Computed values

At the MS-PBEl level, GdSnC (P4/nmm) (using the GdSnO cell parameters) shows a magnetic moment of 2.3 μB per atom.

At the mTASK level, O (P42/mnm) (at 3 GPa) shows a magnetic moment of 1.0 μB per atom.

According to optB88-vdW+U, Ba2SrMn2O8 (R-3m) (+1.5% biaxial strain parallel to (0001)) has a magnetic moment of 0.3 μB per atom.

According to TASK, SrRuO3 (I4/mcm) has a magnetic moment of 0.4 μB per atom. When SrRuO3 (perovskite) is measured, the saturation moment per atom is 0.32 μB (approximate, ground state).

According to DFT (LDA), KScMnCl6 (P312) has a magnetic moment of 0.6 μB per atom.

At the DFT-r2SCAN level, NbCo2Ni (P4/mmm) shows a magnetic moment of 0.2 μB per atom.

According to SCAN, VPdPt2 (P4/mmm) has a magnetic moment of 0.3 μB per atom.

At the DFT-PBEsol level, Ca3Fe2CuO6 (C2/m) shows a magnetic moment of 0.5 μB per atom.

At the BLYP level, NaCoF6 (R-3) (using the NaIrF6 cell parameters) shows a magnetic moment of 0.2 μB per atom.

According to DFT-HSE06, M'-type GdTaO4 (+2% biaxial strain parallel to (001)) has a magnetic moment of 1.2 μB per atom. In experiments on unstrained GdTaO4 (C2/c), the saturation moment per atom is 1.147 μB (powder, saturating magnetisation at 2 K and 9 T).

According to DFT-r2SCAN, Co2B (C2/m) has a magnetic moment of 0.8 μB per atom. As measured, Co2B (Al2Cu type, I4/mcm) has a saturation moment per atom of 0.507 μB (bulk magnetic measurements).

According to PBEsol+SOC, Co2Pt8ZnCd (I4/mmm) (under an applied pressure of 15 GPa) has a magnetic moment of 0.4 μB per atom.

According to DFT-r2SCAN, B2 MnPd (-2.4% biaxial strain parallel to (001)) (remark: not the ground state) has a magnetic moment of 2.3 μB per atom.

According to HISS, MgVO3 (Cmcm) has a magnetic moment of 0.2 μB per atom.

According to DFT-PBEsol, RuCoPbO6 (P312) has a magnetic moment of 0.1 μB per atom.

According to DFT-PBEsol, Co3CuAl2 (P4mm) (-3% biaxial strain parallel to (001)) has a magnetic moment of 0.4 μB per atom.

According to TM, BaSrCrTaO6 (F-43m) (remark: not the ground state) has a magnetic moment of 0.3 μB per atom.

According to DFT-r2SCAN, Cs2MnCl5Br (I4mm) has a magnetic moment of 0.3 μB per atom.

At the optPBE-vdW level, Rh3CoGa2 (P2/m) shows a magnetic moment of 0.5 μB per atom.

According to DFT-r2SCAN, Fe2Co3Si (P-3m1) has a magnetic moment of 1.8 μB per atom.

At the AM05 level, Ti3NbN4 (Pmm2) shows a magnetic moment of 0.0 μB per atom.

At the AM05 level, Mn3Sn (Pm-3m) (remark: not the ground state) shows a magnetic moment of 2.4 μB per atom.

According to DFT-r2SCAN, MnIn2 (P4/mmm) has a magnetic moment of 1.1 μB per atom.

At the DFT-HSE06 level, NbCo2Zn (Fm-3m) (-1.2% biaxial strain parallel to (001)) shows a magnetic moment of 0.8 μB per atom.

At the HSE12s level, SrZrCo2 (P4/mmm) (using the CaZrCo2 cell parameters) shows a magnetic moment of 0.6 μB per atom.

At the mBJ level, NaLi2MoF6 (R-3) (uniaxially strained by -1.5% along [0001]) shows a magnetic moment of 0.3 μB per atom.

At the MN15-L level, CrAg8 (I4/mmm) shows a magnetic moment of 0.5 μB per atom.

According to DFT-HSE06, Hf2TiSb (P4/mmm) has a magnetic moment of 0.4 μB per atom.

At the DFT-PBEsol level, Fe2Pd3Zn (P4/mmm) shows a magnetic moment of 1.1 μB per atom.

According to vdW-DF2, AlB2-type CrB2 (P6/mmm) (+0.75% biaxial strain in the (11-20) plane) has a magnetic moment of 0.6 μB per atom.

At the DFT-r2SCAN level, ReFe2In (Fm-3m) (using the MnFe2In cell parameters) (remark: doubtful) shows a magnetic moment of 1.5 μB per atom.

At the DFT-HSE06 level, FeZn5 (R32) (remark: not the ground state) shows a magnetic moment of 0.5 μB per atom.